First-principles data

DFT (PBE) predicts that Li4MoO4 [I4/m] has an atomic volume of 10.7 Å3/atom.

PET-MAD-S 1.6 (machine-learned potential) predicts that BiSc2F9 [Cmmm] has an atomic volume of 18.8 Å3/atom.

PET-OMat-S (machine-learned potential) gives WMo3N4 [P-3m1] an atomic volume of 10.1 Å3/atom.

DFT (PBEsol) predicts that ZrCo6Ge3Si3 [P-6m2] (-0.8% axial strain in the [1-100] direction) has an atomic volume of 12.2 Å3/atom.

MACE-MPA-0 (machine-learned potential) predicts that CsLaNb2O7 [P4/mmm] has an atomic volume of 16.3 Å3/atom. Experiment gives it a volume of 15.49 Å³/atom (296 K, diffraction).

PET-MAD-S 1.6 (machine-learned potential) predicts that Ba6In2NF [Fm-3m] (-2.4% axial strain in the [001] direction) has an atomic volume of 34.0 Å3/atom.

DFT (PBEsol) predicts that YGaS2H2 [Pmm2] has an atomic volume of 13.7 Å3/atom.

PET-OMAD-S (machine-learned potential) gives LiCu3 [I4/mmm] an atomic volume of 11.4 Å3/atom.

PET-MAD-S 1.6 (machine-learned potential) gives Sn3GeO8 [Cmmm] (-2% axial strain in the [001] direction) an atomic volume of 11.3 Å3/atom.

PBEsol+D3(BJ) predicts that BNO4 [P21] (at 15 GPa) has an atomic volume of 7.5 Å3/atom.

rev-vdW-DF2 gives TiMo2ReTe8 [P-6m2] (external pressure of 3 GPa) an atomic volume of 24.4 Å3/atom.

DFT (PBE) gives YSc6GaN8 [Pmm2] an atomic volume of 11.8 Å3/atom.

PBE+D3 gives wurtzite ZnO [P63mc] an atomic volume of 12.1 Å3/atom. Experimentally, it has a volume of 11.90 Å³/atom (298 K, diffraction).

DFT (PBEsol) gives Sc3In2N5 [R-3m] (ε_biax = -1.6% in the (0001) plane) an atomic volume of 11.5 Å3/atom.

CHGNet 0.3.0 (machine-learned potential) predicts that CuIn2SnO6 [P-6m2] (ε_biax = -1% in the (0001) plane) has an atomic volume of 12.9 Å3/atom.

DFT (PBEsol) gives Ag7Cd [Cmmm] an atomic volume of 17.0 Å3/atom.

PET-OMAD-S (machine-learned potential) gives Sr3ZrTi2O9 [P-3m1] (-0.75% biaxial strain in the (11-20) plane) an atomic volume of 12.4 Å3/atom.

DFT-LDA gives La2Ag4ZnAl [R-3m] an atomic volume of 20.7 Å3/atom.

DFT (PBE) gives Tb4IrNi6Ge6 [Im-3m] an atomic volume of 16.3 Å3/atom.

rigid-ion Morse (force field) predicts that GeSi3O8 [P312] has an atomic volume of 17.6 Å3/atom.

vdW-DF2 predicts that BaCoO2 [P3121] has an atomic volume of 17.8 Å3/atom. Experiment gives it a volume of 16.62 Å³/atom (diffraction).

GFN1-xTB (tight binding) gives GeSi4 [R3m] (+2% axial strain in the [0001] direction) an atomic volume of 22.7 Å3/atom.

r2SCAN meta-GGA gives Na2TaNbO6 [C2] an atomic volume of 13.4 Å3/atom.

r2SCAN meta-GGA gives Cd4Mg2S3Se3 [P-3m1] an atomic volume of 20.8 Å3/atom.

DFT-LDA predicts that ScGe2SbS5 [P3m1] has an atomic volume of 20.3 Å3/atom.

DFT (PBEsol) gives SnGe7 [Cm] (ε_biax = +2% in the (001) plane) an atomic volume of 24.8 Å3/atom.

PET-MAD-S 1.6 (machine-learned potential) gives Pt2GeSi [Pm] (external pressure of 4 GPa) an atomic volume of 15.4 Å3/atom.

PET-OMAD-S (machine-learned potential) gives Ti3VSi4 [Pm] an atomic volume of 14.1 Å3/atom.

non-SCC DFTB (tight binding) predicts that Si5C3 [P-43m] (ε_biax = +1.5% in the (001) plane) has an atomic volume of 15.4 Å3/atom.

PET-MAD-S 1.6 (machine-learned potential) gives NbW [Cmmm] (external pressure of 12 GPa) an atomic volume of 15.9 Å3/atom.

PET-OMAD-S (machine-learned potential) predicts that ZrPtGe2 [Pmn21] has an atomic volume of 17.3 Å3/atom.

DFT (PBEsol) gives rutile-type CuF2 [P42/mnm] an atomic volume of 11.2 Å3/atom. When CuF2 (P21/c) is measured, the volume is 11.57 Å³/atom (diffraction).